First-principles data

- ordered BaZr₀.₅Ti₀.₅O₃ (space group Fm-3m, No. 225), titanium-site vanadium, on 1 of 4 sublattice sites: BEEF-vdW computed largest spacing between adjacent energy levels near the Fermi level 1.625 eV, computed E_LUMO − E_HOMO 0.000 eV; vs experimental value: undoped BaZr0.5Ti0.5O3 (alloy, Pm-3m): band gap = 3.3 eV (diffuse reflectance)